We ran PBEsol on La3P2Se in Immm and found that its minimum optical phonon frequency ω_min at the Γ point (imaginary modes negative) is 90.55 cm-1.

When CaWO4 in P2/c (+1.6% biaxial strain in the (100) plane, other dimensions held) is calculated with vdW-DF-cx, the calculated Eg^dir is 3.289 eV.

When tetragonal Zn2MnBa2As2O2 in I4/mmm, No. 139 (biaxially strained by +1% in the (001) plane) is calculated with r²SCAN+rVV10, the net magnetic moment μ is 0.5 Bohr magnetons per atom.

We ran PBEsol on tetragonal Cu2RuSc2 in I4/mmm, No. 139 and found that its ΔEf is -0.4 eV per atom.

When Mg3Ca in Pm-3m (on the lattice of Mg3Y) is calculated with HSEsol (remark: doubtful), the average Fermi velocity is 8.206 10⁵ m/s.

When tetragonal ordered Sr0.8Ca0.2S in I4/mmm, No. 139 is calculated with PBEsol, the total (electronic + ionic) dielectric constant is 12.

When 4H-zinc sulphide (uniaxially strained by -1.2% along [11-20]) is calculated with HSE06, the calculated electronic band gap is 3.4 eV. Measurements on unstrained ZnS (4H, P63mc) find a band gap of 3.85 eV.

When Y2Sc2Se3S in Pm (-2% biaxial strain in the (001) plane) is calculated with r²SCAN, the mean atomic volume is 21 Å³/atom.

When tetragonal CdRb2F4 in I4/mmm, No. 139 is calculated with r²SCAN, the minimum optical phonon frequency ω_min at the Γ point (imaginary modes negative) is 56.29 cm-1.

We ran r²SCAN+D3(BJ) on trigonal PtSSe in P3m1, No. 156 (P = 2 GPa) and found that its ΔV/V is -5.920 %.

We ran rev-vdW-DF2 on tetragonal strontium dicarbide in P42/mnm, No. 136 and found that its mean atomic volume is 20 Å³/atom. Measurements on SrC2 (I4/mmm) find a volume of 19.09 Å³/atom (diffraction).

When In2Te in C2/m (-3% biaxial strain in the (001) plane) is calculated with PBEsol, the minimum optical phonon frequency ω_min at the Γ point (imaginary modes negative) is 15.66 cm-1.